boron nitride in P6_3/mmc, #194, +3.6% biaxial strain in the (0001) plane by optB88-vdW -> ΔE vs. the undeformed cell 71.05 meV per atom, mean in-plane stress σ∥ (positive = tensile) 32.54 GPa
B2NAs in P-6m2, #187 by r2SCAN+rVV10 -> crystal density 3.154 g/cm³, average nearest-neighbor distance ⟨dNN⟩ 1.754 Å, cell length a 3.037 Å, c 7.287 Å, mean As-site bond distance (CN = 3) 1.754 Å
KBe2BO3H2 in R32, #155, on the lattice of KBe2BO3F2 by HSE06@PBE -> calculated band-gap energy 6.0 eV
iron palladium in R-3m, #166 by vdW-DF -> density of states within about 0.2 eV of the Fermi energy 0.905 states/eV per atom, average electron speed at the Fermi level 3.729 10⁵ m/s, spin polarization near EF -70.86 %, maximum site-projected spin moment 2.956 Bohr magnetons; vs measured: FePd (P4/mmm): ordered moment 3.01 μB (for Fe, extrapolated from room temperature to 0 K, by neutron diffraction)
GaAlNP in R3m, #160 by PET-OMat-S (machine-learned potential) -> atomic volume 15 Å^3/atom
CoPt3GeSi3 in Pm by PBE -> cell length a 5.508 Å, cell parameter along the b axis 3.567 Å, c 6.005 Å, crystal density 11.27 g/cm³, average nearest-neighbor distance ⟨dNN⟩ 2.386 Å, ∠(a, c) of the conventional cell 90.26 deg
TaNbO5 in Pm, #6, -2% biaxial strain in the (001) plane by PBEsol (remark: doubtful) -> hole effective mass mh* harmonically averaged over directions 2.234 m_e
zirconium oxide in P4_2/nmc, #137, +1% uniaxial strain along [110] by rigid-ion Morse (force field) (remark: doubtful) -> ΔE vs. the undeformed cell 2.146 meV per atom, uniaxial normal stress (compression negative) 6.240 GPa
CuNbO3 in R-3c, #167 by PBE -> C44 59.69 GPa, highest zone-center phonon frequency of the computed cell 744.2 1/cm, polycrystalline Poisson's ratio ν (Hill average) 0.393, polycrystalline P-wave velocity 6.718 km/s, transverse sound velocity vt of the polycrystalline aggregate 2.816 km/s, Debye temperature derived from elastic moduli 421.1 K
tungsten triselenide in P4/nmm, #129 by PBEsol -> crystal density 5.218 g/cm³, average nearest-neighbor distance ⟨dNN⟩ 2.341 Å, cell length a 6.644 Å, c 6.067 Å, average distance from the Se site to its first coordination shell 2.393 Å
Cd3STe2 in I-4m2, #119 by PET-OMAD-S (machine-learned potential) -> atomic volume 31 Å^3/atom
PdNi3Si4 in Pm, #6, +1% biaxial strain in the (100) plane by PBE -> d_max from Si to its first coordination shell 2.771 Å, strain component in the direction normal to (100) -1.087 %
magnesium metal in Im-3m, #229 by PBE -> crystal density 1.770 g/cm³, average nearest-neighbor distance ⟨dNN⟩ 3.094 Å, cell length a 3.572 Å, mean Mg-site bond distance (CN = 8) 3.094 Å; vs measured: Mg (hcp, P63/mmc): density 1.7 g/cm³ (293 K)
Al5GaN6 in P4/mmm, #123 by MS2 -> conduction-band effective mass 0.51 m_e
BaPbTi2O6 in Pmm2, #25, -1.5% biaxial strain in the (001) plane by PBEsol -> calculated band-gap energy 2.0 eV
rock-salt hafnium monocarbide by PBE -> atomic volume 13 Å^3/atom
Hf2N2S in P-3m1, #164 by PBEsol -> atomic volume 14 Å^3/atom
SnSi3O8 in Cmmm, on the lattice of GeSi3O8 by revTPSS -> conduction-band effective mass 0.38 m_e
Ga4AlAs5 in R3m by r2SCAN+rVV10 (remark: doubtful: it includes the strain energy of another functional's geometry) -> ΔEf -0.5 eV per atom
GaB5P6 in Cm, #8, +1.5% biaxial strain in the (001) plane, other dimensions held by GFN1-xTB (tight binding) -> ΔE vs. the undeformed cell 6.337 meV per atom, mean in-plane stress σ∥ (positive = tensile) 4.782 GPa
8H-zinc(II) sulfide, +1.5% uniaxial strain along [0001] by Stillinger-Weber (force field) -> atomic volume 20 Å^3/atom; vs measured: unstrained ZnS (8-layer polytype, P63mc): volume 19.71 Å³/atom (diffraction)
FeReS4 in P2/m, #10 by PET-OMat-S (machine-learned potential) -> atomic volume 15 Å^3/atom
rock-salt scandium mononitride in Fm-3m, #225, +1.2% uniaxial strain along [110] by WC -> calculated band-gap energy 0.0 eV; vs measured: unstrained ScN (Fm-3m): band gap 0.9 eV
ZrHfCN in R3m, #160, on the lattice of TiHfCN by MS2 -> density of states within about 0.2 eV of the Fermi energy 0.205 states/eV per atom, average electron speed at the Fermi level 9.552 10⁵ m/s